First-principles data

According to GGA-PBEsol, Cu₄PtNi₂Al (R3̄m) (under 3 GPa) has a lattice constant a of 4.040 Å, a lattice constant c of 19.86 Å, a density of 10.54 g/cm³, a mean distance to the nearest neighbour of 2.444 Å, a shortest distance from Pt to its first shell of neighbours of 2.497 Å and a longest distance from Pt to its first shell of neighbours of 2.521 Å.
According to GGA-PBE, Fe₄Co₃Pt (P4/mmm) has a lattice constant a of 5.819 Å, a lattice constant c of 2.880 Å, a density of 10.14 g/cm³, a mean distance to the nearest neighbour of 2.467 Å, a shortest distance from Pt to its first shell of neighbours of 2.602 Å and a longest distance from Pt to its first shell of neighbours of 2.909 Å.
According to GGA-PBEsol, HfFe₂ (Fd3̄m) (FM ordering) has a lattice constant a of 6.873 Å, a density of 11.87 g/cm³ and a mean distance to the nearest neighbour of 2.570 Å. In the lab, HfFe2 (Fd-3m) shows a = 7.02 Å.
At the DFT-LDA level, Ir₄CoCu₄Al₇ (Cmm2) ((100) plane strained biaxially by -0.75%) shows a lattice constant a of 5.066 Å, a lattice constant b of 7.864 Å, a lattice constant c of 10.23 Å, a density of 10.36 g/cm³, a mean distance to the nearest neighbour of 2.501 Å and a shortest distance from Al to its first shell of neighbours of 2.487 Å.
At the PBE+D3(BJ) level, In3GaSe3S (P3m1) (-1.5% biaxial strain in the (0001) plane) shows a lattice constant a of 3.870 Å, a lattice constant c of 16.52 Å, a density of 5.295 g/cm³, a mean distance to the nearest neighbour of 2.571 Å, a shortest distance from In to its first shell of neighbours of 2.532 Å and a longest distance from In to its first shell of neighbours of 2.782 Å.
According to GGA-PBEsol, SrPbTi2O6 (Pmm2) (+2.4% biaxial strain in the (100) plane) has a lattice constant a of 3.833 Å, a lattice constant b of 7.984 Å, a lattice constant c of 4.091 Å, a density of 6.452 g/cm³, a mean distance to the nearest neighbour of 2.019 Å and a shortest distance from Pb to its first shell of neighbours of 2.470 Å.
According to GGA-PBEsol, hexagonal Ta₅Si₃ has a lattice constant a of 7.463 Å, a lattice constant c of 5.220 Å, a density of 13.04 g/cm³ and a mean distance to the nearest neighbour of 2.589 Å. Experiment gives Ta5Si3 (P63/mcm) a = 7.459, c = 5.215 Å (Mn5Si3 type, Nowotny phase) and a density of 13060 kg/m³ (hexagonal).
At the GGA-PBE level, Nd₃Fe₃Si₈ (Immm) shows a lattice constant a of 4.028 Å, a lattice constant b of 9.797 Å and a lattice constant c of 11.64 Å.
According to GGA-PBE, HoCo₂Ge (Pnma) has a lattice constant a of 7.121 Å, a lattice constant b of 6.441 Å and a lattice constant c of 5.447 Å.
According to GGA-PBE, cubic SrZrO₃ (Pm3̄m) has a lattice constant a of 4.165 Å, a density of 5.214 g/cm³ and a mean distance to the nearest neighbour of 2.255 Å. Experiment gives it a = 4.154 Å (cubic perovskite) and a density of 5.48 g/cm³ (cubic perovskite, pycnometry).
According to GGA-PBE, ZrV₆Sb₆ (P6/mmm) has a lattice constant a of 5.496 Å and a lattice constant c of 9.054 Å.
According to PBE+D3(BJ), In₄Se₃S (P3m1) ((0001) plane strained biaxially by -1.5%) has a lattice constant a of 3.923 Å, a lattice constant c of 16.72 Å, a density of 5.427 g/cm³, a mean distance to the nearest neighbour of 2.610 Å, a shortest distance from Se to its first shell of neighbours of 2.631 Å and a longest distance from Se to its first shell of neighbours of 2.634 Å.
At the r²SCAN level, CdZn₉ (Amm2) ((001) plane strained biaxially by -1.5%) shows a lattice constant a of 4.378 Å, a lattice constant b of 2.735 Å, a lattice constant c of 25.02 Å, a density of 7.769 g/cm³, a mean distance to the nearest neighbour of 2.686 Å and a shortest distance from Zn to its first shell of neighbours of 2.674 Å.
According to rev-vdW-DF2, ZnPbO₂ (P4mm) has a lattice constant a of 4.009 Å, a lattice constant c of 4.073 Å, a density of 7.726 g/cm³, a mean distance to the nearest neighbour of 2.118 Å, a shortest distance from Pb to its first shell of neighbours of 2.374 Å and a longest distance from Pb to its first shell of neighbours of 2.374 Å.
At the r²SCAN level, Li₂NbSe₂ (P4̄m2) ((001) plane strained biaxially by +0.8%) shows a lattice constant a of 4.203 Å, a lattice constant c of 5.841 Å, a density of 4.261 g/cm³, a mean distance to the nearest neighbour of 2.556 Å, a shortest distance from Li to its first shell of neighbours of 2.575 Å and a longest distance from Li to its first shell of neighbours of 2.575 Å.
According to r²SCAN, Ca3Ga8 (Immm) (+1% biaxial strain in the (001) plane) has a lattice constant a of 4.309 Å, a lattice constant b of 4.337 Å, a lattice constant c of 25.38 Å, a density of 4.746 g/cm³, a mean distance to the nearest neighbour of 2.701 Å and a shortest distance from Ca to its first shell of neighbours of 3.235 Å.